Calculations on TiTaGe2Si2 (space group F222) with PBE yield a volume of 15.5 Å³ per atom.
With PBE, we obtain for tetragonal ScInN2 (space group P4/mmm) (+2.4% uniaxial strain along [110]) a volume of 12.4 Å³ per atom.
Calculations on monoclinic HfTaGe2Si2 (space group C2) with PBE yield a volume of 16.2 Å³ per atom.
With r2SCAN, we obtain for hexagonal Pt2Al (space group P63/mmc) a volume of 14.7 Å³ per atom.
Calculations on orthorhombic Ta2S5 (space group Pmmn) with PBEsol yield a volume of 26.7 Å³ per atom.
With PBEsol, we obtain for monoclinic SnGe4Te5 (space group Cm) (+1.2% uniaxial strain along [100]) a volume of 27.3 Å³ per atom.
As measured, SiC (R3m) has a volume of 10.33 Å³/atom (diffraction). Calculations on 4H-carborundum (started as P63mc) with r2SCAN yield a volume of 10.3 Å³ per atom.
Calculations on monoclinic CoPd4C (space group P21/c) with PBE yield a volume of 13.4 Å³ per atom.
Calculations on rhombohedral VCr3Si4 (space group R3) (+1.6% biaxial strain in the (0001) plane) with LDA yield a volume of 12.0 Å³ per atom.
Calculations on trigonal ScCu2InO4 (space group P-3m1) (-3% biaxial strain in the (0001) plane) with r2SCAN yield a volume of 12.7 Å³ per atom.
Calculations on NiAs-type beryllium monosulfide with PBE yield a volume of 12.4 Å³ per atom.
Calculations on Al5PAs4 (space group I-4m2) with GFN1-xTB (tight binding) yield a volume of 21.6 Å³ per atom.
Calculations on monoclinic CoNi3Si4 (space group Pm) (+1% uniaxial strain along [010]) with PBE yield a volume of 12.1 Å³ per atom.
Experimentally, unstrained WSe2 (P63/mmc) has a volume of 20.15 Å³/atom (diffraction). Calculations on 2H-WSe2 (space group P63/mmc) (-0.75% biaxial strain in the (0001) plane) with PBE+D3(BJ) yield a volume of 19.6 Å³ per atom.
Calculations on Ca3Cu2O4Cl2 (space group I4/mmm) (+0.5% biaxial strain in the (001) plane) with MACE-MPA-0 (machine-learned potential) yield a volume of 15.0 Å³ per atom.
Calculations on trigonal In2GaAs3 (space group P3m1) with r2SCAN+D4 yield a volume of 26.3 Å³ per atom.
Experimentally, HfRh3 (Pm-3m) has a volume of 14.96 Å³/atom (diffraction). With SevenNet-l3i5 (machine-learned potential), we obtain for cubic HfRh3 (space group Pm-3m) a volume of 15.4 Å³ per atom.
Calculations on orthorhombic In7P3Sb4 (space group Imm2) with PET-OMat-S (machine-learned potential) yield a volume of 32.0 Å³ per atom.
With PBEsol, we obtain for tetragonal CeAg2P2 (space group P4/nmm) a volume of 19.0 Å³ per atom.
In experiments on unstrained Ge (Fd-3m), the volume is 22.64 Å³/atom (298 K, diffraction). Calculations on 4H-Ge (space group P63/mmc) (-2% biaxial strain in the (0001) plane) with PBE yield a volume of 23.2 Å³ per atom.
Calculations on rhombohedral Bi2RuFeO6 (space group R3) (-1% biaxial strain in the (0001) plane) with PBEsol yield a volume of 12.1 Å³ per atom.
With PBEsol, we obtain for Ti3PtSi4 (space group Pm) (+1% biaxial strain in the (001) plane) a volume of 14.6 Å³ per atom.
Calculations on rhombohedral MnZrO3 (space group R-3) (+0.8% uniaxial strain along [1-100]) with PBEsol yield a volume of 12.0 Å³ per atom.
In the lab, Ta (Im-3m) shows a volume of 18.01 Å³/atom (diffraction). With PBE+rVV10L, we obtain for Ta (space group Im-3m) a volume of 18.1 Å³ per atom.